First-principles data

rhombohedral NaYF4 (sodium yttrium fluoride) (R-3m)
functional: LDA
enthalpy of formation: -3.89 eV/atom
experiment: NaYF4 (alloy, P-6): formation enthalpy = -2311 kJ/mol (298 K, oxide melt solution calorimetry)

orthorhombic ordered Ge0.5Si0.5O2 (Cmmm)
functional: HSE06@PBE
theoretical minimum direct energy gap: 4.625 eV

GeSnO4 (Cmmm), (010) surface, 10.0 Å film
functional: PBEsol
remark: doubtful: it includes the strain energy of another functional's geometry
surface energy γ: 1.19 J m-2

rhombohedral PtPdF6(11-20) (R-3), 13.2 Å thick
functional: PBEsol
remark: doubtful: it includes the strain energy of another functional's geometry
surface energy γ: 0.53 J m-2

orthorhombic AlGa2N3 (Imm2), neutral Ga-on-Al antisite defect (Ga_Al), 30-site supercell, all Δμ = 0 relative to the elemental phases
functional: PET-OMat-S (machine-learned potential)
ΔE_f: 1.87 eV

Ge2PBr, free-standing 2D crystal
functional: HSE06
EA: 4.12 eV

monoclinic Al3Ga2InAs6(010) (Cm), 6.1 Å thick
functional: HSE06@PBE
theoretical electronic band gap: 0.84 eV

rhombohedral ordered In0.25Al0.75As0.25Sb0.75 (R3m), Cd atom occupying an In lattice site (Cd_In), 1 of 4 replaced
functional: PET-OMat-S (machine-learned potential)
substitution energy E_sub: 0.30 eV